First-principles data

Task: estimate the HSE06 result for a silver dopant on a zinc site (site 2 of 2) in Mg$_{4}$Zn$_{3}$O$_{7}$ (I4/mmm, No. 139) (16.7% Ag doping).
Answer: calculated energy of the lowest unoccupied state relative to the highest occupied state 0.000 eV

Task: estimate the LDA result for SnGeTe$_{2}$ (Fdd2, No. 43).
Answer: calculated lowest direct bandgap 0.362 eV

Q: What does r²SCAN give for the (100) surface of Cs2SnCl3Br (I4mm) (13.7 Å film)?
A: The E$_{surf}$ is 0.11 J/m².

Task: estimate the LDA result for TlPbBr$_{3}$(110) surface (Cmcm, No. 63) (12.4 Å thick film).
Answer: conduction band minimum below the vacuum level 3.87 eV

Q: What does r²SCAN give for Hg8S6TeSe (Pm)?
A: The ΔE$_{mix}$ vs. Pmn21 Hg$_{4}$S$_{3}$Se and Pmn21 Hg$_{4}$S$_{3}$Te is 1.574 meV atom⁻¹.

Q: What does optB88-vdW give for a neutral Hf vacancy (site 3 of 3) in Hf3Ti2C2N3 (Imm2) (50-atom cell, from the pure elements) (remark: doubtful: it includes the strain energy of another functional's geometry)?
A: The defect formation enthalpy ΔH$_{f}$ is 4.49 eV.

In the lab, CaNiIn4 (Cmcm) shows a = 4.401, b = 16.549, c = 7.294 Å (diffraction, on the paper's own axes).
Q: What does r²SCAN give for CaNiIn$_{4}$ (Cmcm, No. 63)?
A: The lattice parameter a is 4.407 angstrom, the cell length b is 16.65 angstrom, the c is 7.316 angstrom, the crystal density is 6.904 g/cm³, the ⟨d$_{NN}$⟩ is 2.786 angstrom and the shortest interatomic contact is 2.558 angstrom.

Q: What does HSE06 give for a neutral Li vacancy in LiMnAsO5 (P-1) (32-atom cell) (remark: doubtful)?
A: The calculated largest E$_{g}$ near the Fermi energy is 2.032 eV, the calculated energy of the lowest unoccupied state relative to the highest occupied state is 2.032 eV and the maximum spin magnetic moment on a single atom is 2.842 μ_B.

Q: What does PBEsol give for BaRhBiO$_{6}$ (P312, No. 149) (remark: without LO-TO splitting)?
A: The ω$_{max}$(Γ) is 621 cm^-1.

Q: What does OFR2 give for a neutral Al vacancy (site 2 of 4) in GaAl2N2P (P1) (24-atom cell, from the pure elements) (remark: doubtful: it includes the strain energy of another functional's geometry)?
A: The defect formation enthalpy ΔH$_{f}$ is 3.46 eV.

Task: estimate the PBEsol result for TaTi$_{2}$SiC$_{4}$(11$\bar{2}$0) surface (P3m1, No. 156) (4.9 Å thick film).
Answer: electron work function 3.97 eV

Q: What does HSE06 give for the neutral lanthanum self-interstitial in La$_{4}$PdNi (P4/mcc, No. 124) (24-site supercell)?
A: The DOS within ~0.4 eV of E$_{F}$ is 0.856 states/eV per atom.

Task: estimate the PBEsol+DMFT result for the (110) surface of Co3Cu (P4/mmm) (5.2 Å film).
Answer: long-time d-shell moment in the paramagnet (maximum over sites) 1.450 μ_B, largest instantaneous d-shell moment m$_{inst}$ 1.804 μ_B and mass enhancement m*/m 3.820

Q: What does optB86b-vdW give for YAu$_{2}$Ga$_{2}$(100) surface (P4/nmm, No. 129) (10.6 Å thick film)?
A: The DOS within ~0.2 eV of E$_{F}$ is 0.533 states/eV per atom.

Task: estimate the r²SCAN result for a sulfur dopant on an oxygen site (site 5 of 5) in SrBiAsO$_{5}$ (P$\bar{1}$, No. 2) (1 of 30 replaced).
Answer: lattice parameter a 5.953 angstrom, cell length b 7.085 angstrom, c 7.297 angstrom, average distance from the dopant site to its nearest neighbor 2.136 angstrom and ΔV$_{atom}$/V$_{atom}$ 4.747 %

Task: estimate the r²SCAN result for an antimony dopant on a zinc site (site 2 of 3) in Mg$_{3}$Zn$_{3}$S$_{4}$Se$_{2}$ (P3m1, No. 156) (1 of 12 replaced).
Answer: lattice parameter a 4.010 angstrom, c 19.62 angstrom, ⟨d⟩ from the doped site to its 4 NNs 2.761 angstrom and ΔV$_{atom}$/V$_{atom}$ 2.426 %

Task: estimate the SCAN+rVV10 result for a zirconium dopant on a vanadium site in HfV$_{2}$O$_{7}$ (Pa$\bar{3}$, No. 205) (1 of 8 replaced) (remark: doubtful: it includes the strain energy of another functional's geometry).
Answer: substitution energy E$_{sub}$ 0.86 eV

Task: estimate the GAM result for LaNi$_{2}$In(11$\bar{2}$0) surface (P6$_{3}$/mmc, No. 194) (11.0 Å thick film).
Answer: DOS within ~0.2 eV of E$_{F}$ 0.771 states/eV per atom

Task: estimate the optB88-vdW result for V$_{5}$RhPt$_{4}$(110) surface (P4/mmm, No. 123) (7.6 Å thick film) (remark: doubtful: it includes the strain energy of another functional's geometry).
Answer: E$_{surf}$ 2.83 J/m²

Q: What does r²SCAN+SOC give for neutral germanium on the silicon site (site 2 of 2) in SnGe$_{3}$Si (Cm, No. 8) (30-site supercell)?
A: The DOS within ~0.4 eV of E$_{F}$ is 0.040 states/eV per atom.

Q: What does MACE-MPA-0 (machine-learned potential) give for Y$_{2}$ScNiZn$_{2}$ (P2/m, No. 10)?
A: The compression modulus is 69 GPa.

Q: What does r²SCAN give for LaTaSi$_{3}$(11$\bar{2}$0) surface (P6$_{3}$/mmc, No. 194) (9.3 Å thick film)?
A: The DOS within ~0.2 eV of E$_{F}$ is 0.670 states/eV per atom.

Q: What does PBEsol give for a neutral calcium vacancy defect in RbCaCl$_{3}$ (R3c, No. 161) (40-site supercell)?
A: The net magnetic moment of the simulation cell (spin only) is 1.999 μ_B and the maximum spin magnetic moment on a single atom is 0.221 μ_B.

Q: What does r²SCAN+rVV10 give for a neutral nitrogen vacancy defect in Cr$_{8}$N (P4$_{2}$/mnm, No. 136) (36-site supercell) (remark: doubtful)?
A: The spin polarization P close to the Fermi level is -18.06 %, the net magnetic moment of the simulation cell (spin only) is 1.718 μ_B and the maximum spin magnetic moment on a single atom is 2.210 μ_B.

Task: estimate the HSE06 result for Y$_{4}$RuNi$_{3}$(110) surface (P4/mmm, No. 123) (11.8 Å thick film).
Answer: electron work function 3.29 eV

Task: estimate the r²SCAN result for a neutral zinc vacancy defect in Pd$_{6}$CuZn$_{2}$ (Fmmm, No. 69) (27-site supercell).
Answer: DOS within ~0.4 eV of E$_{F}$ 0.720 states/eV per atom

Q: What does HSE06+D3 give for Sn3O4 (P21/c)?
A: The volume is 16.2 A^3/atom.

Q: What does PBEsol+D3(BJ) give for PbO$_{2}$(100) surface (Pnma, No. 62) (4.1 Å thick film)?
A: The E$_{vac}$ − E$_{VBM}$ is 7.08 eV.

Q: What does r²SCAN give for Ir$_{2}$PtGe$_{4}$(001) surface (C2/m, No. 12) (11.3 Å thick film)?
A: The calculated band-gap energy is 0.00 eV.

Q: What does HSE06 give for the (10-10) surface of Ti3W3Al2 (R32) (8.2 Å film) (remark: doubtful: it includes the strain energy of another functional's geometry)?
A: The E$_{surf}$ is 2.40 J/m².

Task: estimate the PET-OMAD-S (machine-learned potential) result for neutral aluminum on the rhodium site in La$_{2}$Rh$_{3}$Al (R$\bar{3}$m, No. 166) (24-atom supercell, elemental reference states).
Answer: defect formation enthalpy ΔH$_{f}$ 0.60 eV

Task: estimate the BEEF-vdW result for BaMg$_{2}$Ag$_{4}$Zn(11$\bar{2}$0) surface (R$\bar{3}$m, No. 166) (11.5 Å thick film).
Answer: DOS within ~0.2 eV of E$_{F}$ 0.501 states/eV per atom